DFT results

ZnGa2SnAs4 (I-4, No. 82) / r2SCAN+rVV10 / average volume per atom: 23.7 Å^3/atom
CaAl2SiO6 (P21/c) / r²SCAN / average volume per atom: 10.5 Å^3/atom
Si24O48(O2) (R3m, No. 160) / r²SCAN / average volume per atom: 22.7 Å^3/atom
Lu6YO9(OH)3 (P-6, No. 174) / r²SCAN / average volume per atom: 12.3 Å^3/atom
Ba8Bi8AtCl39 (P2, No. 3) / HSEsol / average volume per atom: 36.2 Å^3/atom
BaSrLuSi2O2S4F3 (P-4m2, No. 115) / r²SCAN / average volume per atom: 21.6 Å^3/atom
ordered GeSe0.8S0.2 (C2/m, No. 12) / r²SCAN / average volume per atom: 21.7 Å^3/atom
Li4Cd2SnGeO8 (Pm) / r²SCAN / average volume per atom: 12.2 Å^3/atom
Sr2Sc7Hf2In3C2O2N (P4mm, No. 99) / r²SCAN / average volume per atom: 19.2 Å^3/atom
LiCuO2 (Pnma, No. 62) / r²SCAN / average volume per atom: 9.2 Å^3/atom
TiRe5N3 (P63mc) / r²SCAN / average volume per atom: 11.3 Å^3/atom
TaMnCoAl (F-43m, No. 216) / r²SCAN / average volume per atom: 12.8 Å^3/atom
Ti4VC5 (I4/m, No. 87) / r²SCAN / average volume per atom: 9.8 Å^3/atom
Ca2Zr3O8 (C2/m, No. 12) / r²SCAN / average volume per atom: 14.3 Å^3/atom
Zn2InGaO5 (R3m) / r2SCANh / average volume per atom: 11.6 Å^3/atom
Cu6SnO8 (Fm-3m) / r2SCAN+U / average volume per atom: 12.8 Å^3/atom
KSc3Hf2N6 (P-3m1, No. 164) / r²SCAN / average volume per atom: 12.6 Å^3/atom
Fe5CoAl6 (P2/m, No. 10) / r²SCAN / average volume per atom: 12.3 Å^3/atom
Zr2TaN4 (C2/m, No. 12) / r²SCAN / average volume per atom: 12.6 Å^3/atom
K4Mo2O7(O2) (P1) / HSE06 / average volume per atom: 17.9 Å^3/atom
La3IrO6 (P2_1/c, No. 14) / HSE06 / average volume per atom: 14.6 Å^3/atom
K2Li3MnO4 (P-1) / r2SCAN+U / average volume per atom: 13.3 Å^3/atom
Zr2GeN (P6_3/mmc, No. 194) / r²SCAN / average volume per atom: 15.9 Å^3/atom
Cs2BeAlTiO4(AsO4) (Pc) / HSE06 / average volume per atom: 16.9 Å^3/atom
BiGeBO5 (P3_1, No. 144) / r²SCAN / average volume per atom: 11.8 Å^3/atom
MoB-type tungsten monoboride / r²SCAN / average volume per atom: 10.3 Å^3/atom [experimental value: volume 10.27 Å³/atom (diffraction)]
YNb3O6 (R-3c) / r²SCAN / average volume per atom: 12.8 Å^3/atom
Ba7SrMn4O12 (Pm) / r2SCAN+U / average volume per atom: 17.4 Å^3/atom
CH3NH3InGe2Cl6 (P1, No. 1) / r2SCAN+rVV10 / average volume per atom: 18.9 Å^3/atom
AcI3 (actinium(III) iodide) (P6_3/m, No. 176) / r2SCAN+rVV10 / average volume per atom: 41.8 Å^3/atom
Hg2Au11In11Se24 (P2, No. 3) / HSEsol / average volume per atom: 28.0 Å^3/atom
scheelite-type scandium orthovanadate / HSE06 / average volume per atom: 10.4 Å^3/atom [experimental value: ScVO4 (I41/amd): volume 11.79 Å³/atom (296 K, diffraction)]